Computed values

Calculations on orthorhombic CoMnNi₅Pt in Pmmm with SevenNet-0 (machine-learned potential) yield a volume of 11.7 Å³ per atom. With PBE+D3(BJ), we obtain for monoclinic AgIn in C2/m a volume of 20.5 Å³ per atom. Calculations on tetragonal ordered Cd₀.₈Hg₀.₂Se in I4̄m2 (+3% biaxial strain in the (100) plane) with r2SCAN yield a volume of 30.0 Å³ per atom. Calculations on tetragonal CCr₂NNb₂ in P4mm (-0.75% biaxial strain in the (001) plane) with PBEsol yield a volume of 11.0 Å³ per atom. With PBE, we obtain for BaCaHf2O6 in I-42m (at 4.5 GPa) a volume of 13.6 Å³ per atom. With PET-OMat-S (machine-learned potential), we obtain for C40 Si₂V in P6₄22 (-3% biaxial strain in the (10-10) plane) a volume of 12.2 Å³ per atom. Experimentally, unstrained Si2V (P6422) has a volume of 12.82 Å³/atom (diffraction). With PET-OMAD-S (machine-learned potential), we obtain for trigonal AsGa₃InP₃ in P3m1 a volume of 22.1 Å³ per atom. Calculations on monoclinic ordered Ta₀.₅Nb₀.₅N in C2/m (+3% biaxial strain in the (001) plane) with MACE-MPA-0 (machine-learned potential) yield a volume of 11.2 Å³ per atom. With r2SCAN, we obtain for C15 Au₂Pb (-1.6% biaxial strain in the (001) plane) (remark: doubtful: the k-mesh, or the interpolation on it, may be too coarse) a volume of 21.4 Å³ per atom. Experiment gives unstrained Au2Pb (Fd-3m) a volume of 20.75 Å³/atom (diffraction). Calculations on orthorhombic HfO₆Pb₂Ti in Pmm2 with rVV10+U yield a volume of 14.0 Å³ per atom. Calculations on Pb4SnSe5 in I4/mmm (+2.4% biaxial strain in the (001) plane) with PBEsol yield a volume of 29.2 Å³ per atom. With PW91, we obtain for B20 CoSi (-2% biaxial strain in the (001) plane) a volume of 10.7 Å³ per atom. Calculations on rhombohedral Cd₂SeTe₄Zn₃ in R3m (-2.4% uniaxial strain along [1-100]) with Stillinger-Weber (force field) yield a volume of 29.0 Å³ per atom. With PBE+D3(BJ), we obtain for trigonal Hf₂S₆Zr in P3̄m1 a volume of 21.6 Å³ per atom. With PBEsol, we obtain for Sc2YN3 in I4/mmm a volume of 12.3 Å³ per atom. With PBE, we obtain for InGa2AlO6 in Cm (+0.8% biaxial strain in the (001) plane) a volume of 11.8 Å³ per atom.